Simulation summary

tetragonal rutile tin dioxide was studied in PBE (remark: the highest polar mode's), where its long-wavelength transverse optical (TO) phonon frequency equals 548 cm-1.
rock-salt YN (Fm-3m) was studied in optB86b-vdW, where its length of lattice vector a equals 4.881 angstrom. Experimentally, YN (Fm-3m) has a = 4.894 Å (diffraction).
K2Au2SnS4 (P-1) was studied in PBEsol, where its length of lattice vector a equals 7.236 angstrom, its b lattice parameter equals 8.195 angstrom, its unit-cell parameter c equals 9.075 angstrom, its α equals 72.23 °, its angle β between lattice vectors a and c equals 83.11 ° and its lattice angle γ equals 69.17 °.
TaCl3 (C2/m) was studied in optB86b-vdW, where its volume equals 23.0 Å³ per atom. As measured, TaCl3 (Fd-3m) has a volume of 41.17 Å³/atom (diffraction).
Within revPBE+D3, chalcopyrite zinc silicon arsenide (I-42d) is found to have a formation energy from the elements of -0.12 eV atom⁻¹. Experiment gives it a formation enthalpy of -92.9 kJ/mol.
Within PBE0, scheelite-type SrMoO4 (I41/a) (on the r2SCAN structure) is found to have a theoretical Eg of 6.02 eV.
Within PBE, EuF2 (Fm-3m) is found to have a bulk elastic modulus of 66 GPa. Measurements on EuF2 (Fm-3m) find a bulk modulus of 64.4 GPa (fluorite, single crystal, 300 K, adiabatic, from single-crystal constants, ultrasonic pulse).
Within PBE+D3, C15 ZrFe2 (Fd-3m) is found to have a volume of 14.0 Å³ per atom. In experiments on it, the volume is 14.83 Å³/atom (diffraction).
Within vdW-DF2, orthorhombic platinum silicide is found to have a length of lattice vector a of 6.052 angstrom, a b lattice parameter of 3.715 angstrom and a unit-cell parameter c of 6.130 angstrom. Measurements on PtSi (Pnma) find a = 5.577, b = 3.587, c = 5.916 Å (diffraction, on the paper's own axes).
Within RPBE, 6H-perovskite Ba3ZnSb2O9 is found to have a high-frequency dielectric constant of 4.33.
V2GeC MAX phase was studied in PBE0, where its bulk elastic modulus equals 218 GPa. Measurements on it find a bulk modulus of 165 GPa (MAX phase).
Within HSE06+D3, Au (gold) (Fm-3m) is found to have a Debye temperature TD of 170 K. When Au (Fm-3m) is measured, the Debye temperature is 165 K (fcc).
YbTe (ytterbium telluride) (Fm-3m) was studied in optB86b-vdW, where its long-wavelength transverse optical (TO) phonon frequency equals 121 cm-1. When YbTe (Fm-3m) is measured, the zone-centre TO phonon is 98 cm⁻¹ (IR).
Within BEEF-vdW, Fe2P (P-62m) is found to have a length of lattice vector a of 5.824 angstrom and a unit-cell parameter c of 3.425 angstrom. In the lab, it shows a = 5.87, c = 3.45 Å (C22 type).
Cs2Hg3S4 (Ibam) was studied in BEEF-vdW, where its formation energy from the elements equals -0.55 eV atom⁻¹.
Within revPBE+D3, chalcopyrite cadmium silicon arsenide (I-42d) is found to have a theoretical Eg of 0.85 eV. Experimentally, it has a band gap of 1.55 eV (chalcopyrite).
Mo2N (I41/amd) was studied in vdW-DF-cx, where its length of lattice vector a equals 4.228 angstrom and its unit-cell parameter c equals 7.947 angstrom. Experimentally, Mo2N (I41/amd) has a = 4.21, c = 8.06 Å (tetragonal).
ZnCr2Se4 (Fd-3m) (on the r2SCAN structure) was studied in mBJ, where its theoretical Eg equals 0.92 eV. As measured, ZnCr2Se4 (Fd-3m) has an optical gap of 1.28 eV (at room temperature, by optical measurement, on a single crystal).
Within r²SCAN, C-type scandia is found to have a binding energy per atom relative to free atoms of 7.17 eV atom⁻¹. As measured, it has a cohesive energy of 7.07 eV per atom (heats of formation).
Within PBE0, beta-Ag8SnSe6 (remark: it relaxed far from the starting structure) is found to have a theoretical direct band gap of 1.34 eV. As measured, it has a band gap of 0.82 eV.
Within BLYP, PbTaSe2 (P-6m2) is found to have a formation energy from the elements of -0.64 eV atom⁻¹.
Within r²SCAN+rVV10, ErSi (erbium monosilicide) (Cmcm) is found to have a volume of 20.6 Å³ per atom. In the lab, it shows a volume of 20.49 Å³/atom (diffraction).
BaAg2SnS4 (I222) was studied in HSE06+D3, where its length of lattice vector a equals 6.843 angstrom, its b lattice parameter equals 7.019 angstrom and its unit-cell parameter c equals 7.930 angstrom. As measured, it has a = 6.885, b = 7.122, c = 8.136 Å (single crystal, single-crystal X-ray diffraction, on the paper's own axes).
Within HSEsol, Na2In2GeS6 (Cc) is found to have a length of lattice vector a of 12.041 angstrom, a b lattice parameter of 7.895 angstrom, a unit-cell parameter c of 12.280 angstrom and an angle β between lattice vectors a and c of 108.60 °. In the lab, it shows a = 12.165, b = 7.821, c = 12.236 Å (single crystal, 293 K, single-crystal X-ray diffraction, on the paper's own axes).
chalcopyrite zinc tin phosphide was studied in optB86b-vdW, where its volume equals 22.8 Å³ per atom.
Within PBE+D3, uvarovite (Ca3Cr2Si3O12) is found to have a stiffness matrix element C33 of 289 GPa, a stiffness matrix element C44 of 79.1 GPa and a stiffness matrix element C66 of 79.1 GPa. In the lab, Ca3Cr2Si3O12 (Ia-3d) shows a C44 of 84 GPa (uvarovite, garnet, single crystal, 298 K).
rock-salt sodium chloride (Fm-3m) was studied in AM05, where its volume equals 22.9 Å³ per atom. In the lab, NaCl (Fm-3m) shows a volume of 22.19 Å³/atom (diffraction).
Within PBEsol, Zr2Ag (I4/mmm) is found to have a formation energy from the elements of -0.12 eV atom⁻¹.
Within LAK, Ba2YGaTe5 (Cmc2_1) is found to have a volume of 38.3 Å³ per atom. In the lab, it shows a volume of 34.73 Å³/atom (153 K, diffraction).
K2B4O7 (potassium tetraborate) (P-1) was studied in rev-vdW-DF2, where its volume equals 11.9 Å³ per atom. Measurements on K2B4O7 (P-1) find a volume of 11.92 Å³/atom (diffraction).
Within rVV10, calcite-type vanadium borate is found to have a volume of 9.2 Å³ per atom. Experimentally, it has a volume of 8.64 Å³/atom (diffraction).
Within revTPSS, MoBr3 (Pmmn) (remark: it relaxed far from the starting structure; in its own antiferromagnetic order) is found to have a magnetic moment per atom of 0.00 Bohr magnetons per atom.